First-principles data

PBEsol gives orthorhombic PtSi (Pnma) a ΔEf of -0.74 eV atom⁻¹. Experiment gives it a formation enthalpy of -120 kJ/mol, or -0.62 eV/atom (298.15 K).
PBE gives the (311) face-centered cubic gold surface (film 3.7 angstroms in thickness) an electron work function of 5.21 eV. In experiments on Au (Fm-3m), the work function is 5.1 eV (approximate value).
PBE predicts that a (0001) film of MgTiO3 (about 9 Å thick, with Ge for the outermost Mg) has an ionization potential of 6.09 eV.
r2SCAN predicts that a neutral vacancy on the potassium sublattice in potassium hexafluoroplatinate(IV) (K2PtF6) (No. 147) (relative to the pure elements, supercell of 27 atoms) (remark: doubtful: it includes the strain energy of another functional's geometry) has a defect formation energy of 6.24 eV.
LDA predicts that SrAg2Si2 (No. 139) has a ΔEf of -0.38 eV atom⁻¹.
PBEsol gives the (010) surface of C54 TiSi2 (Fddd) (10.2 Å film) a surface energy σ of 2.19 J m⁻².
r2SCAN predicts that the (110) PdNiGeSi surface (No. 25) (film 9.3 angstroms in thickness) has an electron work function of 4.76 eV.
PBE gives the (100) marcasite-type copper diselenide surface (film 10.1 angstroms in thickness) a DOS within ~0.2 eV of EF of 0.618 states/eV per atom.
r2SCAN+D3(BJ) gives neutral oxygen at an interstitial site in 2H-niobium diselenide (24 atoms per supercell) a largest displacement magnitude among host-lattice atoms of 0.568 Å.
r2SCAN predicts that a neutral Ti-on-Sr antisite (20-fold site) in NaSr2LaTi4O12 (P-42m) (40-atom cell, from the pure elements) (remark: doubtful: it includes the strain energy of another functional's geometry) has a defect formation energy of 4.00 eV.
r2SCAN predicts that a neutral Al-on-P antisite in In2Al2N3P (Cm) (32-atom cell, from the pure elements) has a defect formation energy of 4.54 eV.
r2SCAN gives the (100) B27 titanium monosilicide surface (film 6.5 angstroms in thickness) an ionization potential of 2.95 eV.
PBEsol predicts that the (001) B20 cobalt monogermanide surface (film 7.0 angstroms in thickness) (remark: doubtful: it includes the strain energy of another functional's geometry) has a surface energy σ of 1.59 J m⁻².
LDA predicts that a germanium-for-gallium substitution in In3GaSe3S (No. 156) (1 out of 4) (remark: doubtful: it includes the strain energy of another functional's geometry) has a ΔE_sub of 1.32 eV.
revTPSS gives the (110) thortveitite-type magnesium pyroarsenate surface (film 10.2 angstroms in thickness) (remark: doubtful: the cells may differ in a second way, such as a distortion that only some of them made, so their differences needn't come from the stated change) a computed band gap of 3.78 eV.
HSE06@PBE predicts that the (100) ordered Si0.5Ge0.5 surface (No. 44) (d_slab = 3.9 Å, hydrogen termination) has a computed smallest direct gap of 2.861 eV.